Computed values

Formula & Space group & System & Functional & Remark & Result & experiment \\
\hline
Na5H4F & R-3m & +1% biaxial strain in the (0001) plane & HSE06 hybrid DFT & - & theoretical band gap 4.76 eV & - \\
Pd8CuAuIn6 & I4/mmm & - & r2SCAN meta-GGA & - & formation energy -0.47 eV/atom & - \\
Ti$_{3}$Ru$_{2}$Ir & I4/mmm, no. 139 & ε$_{biax}$ = +2.4% in the (001) plane & vdW-DF-cx & - & theoretical band gap 0.00 eV & - \\
wurtz-stannite Ag$_{2}$CdGeS$_{4}$ & - & - & r2SCAN meta-GGA & - & median energy of the optical transitions 5.727 eV & - \\
ordered Ga$_{0.75}$Al$_{0.25}$P$_{0.5}$Sb$_{0.25}$As$_{0.25}$ & P1, no. 1 & external pressure of 1 GPa & DFT (PBEsol) & doubtful: the gap is so narrow that the bands may be inverted & hole mass (harmonic mean over directions) 0.143 m_e & - \\
MnFe$_{2}$Pt$_{2}$Ni$_{5}$ & P4/mmm, no. 123 & +0.5% strain applied along the [100] axis & DFT (PBEsol) & - & net magnetic moment 1.18 μB/atom & - \\
Heusler FeCo$_{2}$In & - & - & DFT (PBEsol) & - & formation energy 0.07 eV/atom & - \\
MgY$_{3}$Ga$_{2}$ & P4/mmm, no. 123 & - & PET-MAD-S 1.6 (machine-learned potential) & - & volume 24.3 Å³/atom & - \\
ReCl$_{6}$ & P$\bar{3}$1m, no. 162 & ε$_{biax}$ = +2% in the (0001) plane & DFT-LDA & - & net magnetic moment 0.00 μB/atom & - \\
PbSrTi$_{2}$O$_{6}$ & P4/mmm, no. 123 & external pressure of 2 GPa & HSE06 hybrid DFT & - & theoretical smallest direct gap 3.391 eV & - \\
ordered Ba$_{1.5}$Sr$_{0.5}$SnO$_{4}$ & Amm2, no. 38 & - & DFT (PBEsol) & - & volume 15.9 Å³/atom & - \\
C$_{4}$H$_{12}$Si & Pnma, no. 62 & - & rVV10 & - & theoretical band gap 5.58 eV & - \\
Ta$_{4}$NbC$_{4}$ & I4/m, no. 87 & - & MACE-MPA-0 (machine-learned potential) & - & elastic constant C44 144.2 GPa; Poisson's ratio (Hill average) 0.267; longitudinal speed of sound in a polycrystal 6.263 km/s; transverse speed of sound in a polycrystal 3.531 km/s; elastic Debye temperature 508.4 K & - \\
SnBr2 & Pnma & - & evGW@r2SCAN & - & theoretical band gap 3.83 eV & band gap = 3.4 eV (powder, 300 K, diffuse reflectance) \\
GeHfS$_{2}$Te$_{2}$ & P$\bar{3}$m1, no. 164 & - & BEEF-vdW & - & volume 25.7 Å³/atom & - \\
Ba$_{2}$SbSiAs & P2$_{1}$/m, no. 11 & - & r2SCAN meta-GGA & doubtful & density of states within about 0.2 eV of the Fermi level 0.160 states/eV per atom & - \\